First-principles data

Within HSE12, Co<sub>2</sub>Ir<sub>3</sub>RhTa<sub>2</sub> (Fmmm, #69) is found to have a calculated energy gap of 0.0 eV. Within r2SCAN, Ag2Ga2S3Te (C2) is found to have a mean high-frequency relative permittivity of 7.090 and a mean long-wavelength refractive index of 2.663. TaNb2C3 (P-6m2) was studied in PBEsol, where its calculated energy gap equals 0.0 eV. Within PBEsol, Ru2CuPtO8 (Immm) (-1.5% biaxial strain in the (100) plane) is found to have a lowest zone-center optical phonon frequency (negative if imaginary) of 36.57 cm⁻¹. Within HISS+SOC, AlCaMgZn (F-43m, #216) (under 1.5 GPa) is found to have a volume per atom of 21 Å^3/atom. GeNbSc (P4/nmm, #129) was studied in r2SCAN, where its lattice constant a equals 3.921 Å, its cell length c equals 7.413 Å, its mass per unit volume equals 6.132 g/cc and its mean nearest-neighbor separation equals 2.798 Å. Within r2SCAN, Fe<sub>2</sub>MnRh (I4/mmm, #139) (remark: doubtful: it relaxed to a cell whose proportions differ from the given one's by over 8%) is found to have a magnetic moment per atom of 2.5 μB/atom. Within PBEsol, C<sub>3</sub>Mo<sub>2</sub>NbW<sub>3</sub> (P3m1, #156) is found to have a lowest zone-center optical phonon frequency (negative if imaginary) of 63.44 cm⁻¹, an ab-plane electron-phonon resistivity at 300 K of 15.99 μΩ-cm, a phonon resistivity ρ<sub>ph</sub> parallel to c at T = 300 K of 12.21 μΩ-cm, an EPC constant λ of 0.409 and an electron MFP at 300 K of 7.262 nm. Cd<sub>3</sub>S<sub>4</sub>SeZn<sub>2</sub> (R3m, #160) (uniaxial strain ∥ [11-20]: -0.5%) was studied in BEEF-vdW, where its calculated minimum vertical band gap equals 0.663 eV. When GaP (F-43m) is measured, the volume is 20.24 Å³/atom (diffraction). GaP (P4<sub>2</sub>/mnm, #136) was studied in HSE06, where its volume per atom equals 22 Å^3/atom. Within r2SCAN, φ-AgIn<sub>2</sub> (under 1 GPa) is found to have a lowest zone-center optical phonon frequency (negative if imaginary) of 47.17 cm⁻¹. Ge<sub>2</sub>NiPd<sub>2</sub>Pt (P-4m2, #115) was studied in vdW-DF-cx, where its heat of formation equals -0.4 eV/atom. Within r2SCAN, GeO<sub>8</sub>SiSn<sub>2</sub> (C2/m, #12) (remark: without LO-TO splitting) is found to have a maximum zone-center phonon frequency (no LO-TO splitting) of 833 cm⁻¹. Br<sub>3</sub>CdCl<sub>2</sub>IIrRb (P1, #1) was studied in PET-MAD-S 1.6 (machine-learned potential), where its volume per atom equals 34 Å^3/atom. Within PET-OMat-S (machine-learned potential), GaAl3P3As (Pmm2) is found to have a heat of formation of -0.5 eV/atom. Within r2SCAN, B<sub>3</sub>InN<sub>4</sub> (Pm, #6) (remark: without LO-TO splitting) is found to have a maximum zone-center phonon frequency (no LO-TO splitting) of 1235 cm⁻¹. Within LAK, Ge5SSeTe3 (R3m) is found to have a calculated energy gap of 0.6 eV. CuGeZr (I4/mmm, #139) was studied in r2SCAN, where its volume per atom equals 16 Å^3/atom. BaO<sub>8</sub>S<sub>2</sub>Sr (R-3, #148) was studied in HSE06, where its calculated energy gap equals 7.8 eV. Ba2CoSn (R3m) was studied in r2SCAN, where its DOS near E<sub>F</sub> (about ±0.2 eV) equals 0.353 states/eV per atom, its ⟨v<sub>F</sub>⟩ equals 2.537 10⁵ m/s, its DOS spin polarization near E<sub>F</sub> equals 10.31 % and its maximum spin magnetic moment on a single atom equals 1.899 Bohr magnetons. Within r2SCAN, Ni6GeSi2 (P-62m) is found to have a volume per atom of 11 Å^3/atom. HgP<sub>2</sub>Rb<sub>4</sub> (R-3m, #166) was studied in PBEsol+D3(BJ) (remark: without LO-TO splitting), where its maximum zone-center phonon frequency (no LO-TO splitting) equals 356 cm⁻¹. Within PBEsol, Ag<sub>2</sub>CdSc (P4mm, #99) is found to have a volume per atom of 19 Å^3/atom. AsSc<sub>2</sub>Se (R-3m, #166) was studied in r2SCAN, where its heat of formation equals -1.8 eV/atom. VMo3N4 (P-6m2) (+2.4% shear strain between [0001] and [1-100]) was studied in PBEsol, where its DOS near E<sub>F</sub> (about ±0.2 eV) equals 0.364 states/eV per atom, its strain energy equals 4.305 meV/atom and its shear component of the stress tensor equals 6.119 GPa. Within PBEsol, Cd<sub>3</sub>PbS<sub>3</sub>Se (Cm, #8) is found to have a volume per atom of 27 Å^3/atom. AlCu<sub>2</sub>Nb<sub>3</sub> (P4/mmm, #123) was studied in PBEsol, where its volume per atom equals 15 Å^3/atom. Pt6Zn2N (Fm-3m) (on the lattice of Ni6Zn2N) was studied in r2SCAN+rVV10, where its DOS near E<sub>F</sub> (about ±0.2 eV) equals 0.440 states/eV per atom. Within PET-OMAD-S+D3(BJ) (machine-learned potential), InAsS3 (C2/m) (on the lattice of InSbS3) is found to have a lowest zone-center optical phonon frequency (negative if imaginary) of -85.36 cm⁻¹. Within LDA, Mg2CdBN3 (P63/mmc) is found to have a volume per atom of 13 Å^3/atom. Within WC, Cu<sub>6</sub>InSn (Fm-3m, #225) is found to have a DOS near E<sub>F</sub> (about ±0.2 eV) of 0.287 states/eV per atom. Nb2IrCo3 (R-3m) (on the lattice of Zr2IrCo3) was studied in PBEsol+DMFT, where its maximum long-time d-shell magnetic moment in the paramagnetic phase equals 0.418 Bohr magnetons, its largest instantaneous d-shell magnetic moment equals 1.765 Bohr magnetons and its ratio of the quasiparticle effective mass to the band mass equals 1.460.